Simulation summary

| Compound | Symmetry | Case | experiment | Theory | Remark | Result |
|---|---|---|---|---|---|---|
| kesterite-type copper zinc tin sulfide | - | substitutional molybdenum impurity at the tin site, 1 in 5 | - | DFT-r2SCAN | doubtful | maximum site-projected spin moment 1.310 Bohr magnetons |
| VCsS2O8 | #147 | - | - | DFT-PBEsol | - | maximum site-projected spin moment 1.619 Bohr magnetons |
| CrIn2TeO8 (010) | #65 | 6.9 Å film | - | DFT-HSE06 | - | maximum site-projected spin moment 1.850 Bohr magnetons |
| AlBa3N3 | #176 | neutral aluminum vacancy, 42-atom cell | - | DFT-r2SCAN | doubtful | maximum site-projected spin moment 0.808 Bohr magnetons |
| Cu2Ag2TeO6 | #12 | - | - | HSEsol | not the ground state | maximum site-projected spin moment 0.744 Bohr magnetons |
| IrHfSr2O6 | #12 | - | - | HISS | - | maximum site-projected spin moment 0.634 Bohr magnetons |
| CoNaF3 | #63 | - | CoNaF3 (Pnma): ordered moment = 2.89 μB (for Co, 4 K, powder neutron diffraction) | AK13 | - | maximum site-projected spin moment 2.788 Bohr magnetons |
| NiRb2Cl5 | #107 | - | - | WC | - | maximum site-projected spin moment 0.648 Bohr magnetons |
| Cu3CaSi2Ge2O12 | #12 | - | - | GAM | - | maximum site-projected spin moment 0.545 Bohr magnetons; mixing energy relative to CaCu3Ge4O12 and CaCu3Si4O12 in the Im-3 structure 7.957 meV/atom |
| MgCo2V2O8 | C2/m | - | - | DFT-r2SCAN | - | maximum site-projected spin moment 2.604 Bohr magnetons |
| Bi3SbSTe5 | #8 | neutral bismuth vacancy (site 2 of 3), 30-atom cell | - | rVV10 | - | maximum site-projected spin moment 0.188 Bohr magnetons |
| RuFrF6 | #166 | - | - | DFT-r2SCAN | - | maximum site-projected spin moment 1.841 Bohr magnetons |